TiIr2 (space group Fd-3m); r²SCAN; average DOS within approximately ±0.2 eV of the Fermi level 1.209 states/eV per atom; Hill shear modulus 128.3 GPa; VRH Young's modulus 332.2 GPa; energy difference ΔE with respect to the Cmmm phase 432.5 meV per atom; polycrystalline Poisson's ratio ν (Hill average) 0.295; aggregate compressional wave velocity V_P 5.387 km/s
tetragonal Y3Sc2In2N7 (space group I4/mmm); PET-OMat-S+D3(BJ) (machine-learned potential); lowest zone-center optical phonon frequency (negative if imaginary) 66.97 cm-1
Ba3ScCo2O9 (space group P-3m1); r²SCAN; heat of formation -2.33 eV/atom
orthorhombic CuZn4O5 (space group Immm); MACE-MPA-0 (machine-learned potential); cell volume per atom 10.1 Å3/atom
orthorhombic LaY2ScP4 (space group Imma), Imma-ordered, unlike-pair fraction 62%; SG4 (remark: doubtful: it includes the strain energy of another functional's geometry); energy relative to the P2/m ordering 11.97 meV per atom
triclinic C10H7As3 (space group P-1); HSE06+D3; calculated density 2.114 g cm⁻³; average nearest-neighbor distance 1.297 Å; length of lattice vector a 7.507 Å; lattice parameter b 7.346 Å; cell parameter along the c axis 11.06 Å; mean first-shell distance at the As site 1.682 Å
rhombohedral Al8PAs5Sb2 (space group R3m), biaxially strained by +1% in the (11-20) plane; HSE; cell volume per atom 24.4 Å3/atom
rhombohedral SrAgCl6 (space group R-3m); LDA (remark: doubtful: it relaxed to a cell whose proportions differ from the given one's by over 8%; without LO-TO splitting); highest-frequency Γ mode without LO–TO splitting 305 cm-1
monoclinic In5BN5As (space group Cm); SevenNet-0 (machine-learned potential); bulk modulus B_0 82 GPa
tetragonal LaY2O4I (space group P4/mmm); MACE-MPA-0 (machine-learned potential) (remark: without LO-TO splitting); highest-frequency Γ mode without LO–TO splitting 518 cm-1
tetragonal MgPb3S2SeTe (space group I4mm), +1.6% strain along the [110] axis, no transverse cell relaxation; LDA (VWN); computed smallest direct gap 0.677 eV
CuInTe2 (space group Pmn21), +1.5% biaxial strain in the (001) plane; PET-OMAD-S (machine-learned potential); cell volume per atom 30.1 Å3/atom [lab value: unstrained CuInTe2 (I-42d): volume 29.33 Å³/atom (diffraction)]
trigonal NaInHfF6 (space group P312); GLLB-SC (remark: doubtful); reciprocal of the direction-averaged inverse hole effective mass 2.184 m_0
monoclinic RuAsSe (space group P2_1); GGA-PBEsol; reciprocal of the direction-averaged inverse hole effective mass 0.782 m_0
monoclinic Zn4Sn3SiP8 (space group C2); PBEsol+D3(BJ); computed electronic band gap 1.19 eV
VHfPtSe6 (space group P3m1); LDA (remark: doubtful: it includes the strain energy of another functional's geometry); heat of formation -0.75 eV/atom
monoclinic BaCaGeS4 (space group P2_1/m); PET-OMat-S (machine-learned potential); cell volume per atom 26.4 Å3/atom
tetragonal Ti8MoWNi6 (space group I4/mmm); r²SCAN; calculated density 7.516 g cm⁻³; average nearest-neighbor distance 2.615 Å; length of lattice vector a 4.402 Å; cell parameter along the c axis 23.15 Å; average distance from the Ni site to its 14 nearest neighbors 2.792 Å
cubic Co4CuSe8 (space group F-43m), +2.4% [001] uniaxial strain; r²SCAN; cell volume per atom 18.7 Å3/atom
MnTl12 (space group Im-3); SevenNet-l3i5 (machine-learned potential); stiffness matrix element C11 17.49 GPa; stiffness matrix element C12 16.92 GPa; stiffness matrix element C44 -0.19 GPa
cubic RuPdAs (space group F-43m); PET-OMat-S (machine-learned potential) (remark: without LO-TO splitting); highest-frequency Γ mode without LO–TO splitting 239 cm-1
monoclinic Cs3Au2I (space group C2/c); HSE; energy relative to the Immm ordering -0.097 meV per atom
monoclinic Fe3Co6Ni2Pd4 (space group Cm), Cm-ordered, unlike-pair fraction 33%; r²SCAN; average DOS within approximately ±0.4 eV of the Fermi level 0.995 states/eV per atom; spin polarisation near the Fermi level -72.38 %; highest spin magnetic moment among all atomic sites 2.916 μ_B
rhombohedral In4AlN4As (space group R3m), -1.2% [0001] uniaxial strain; GGA-PBEsol; cell volume per atom 16.3 Å3/atom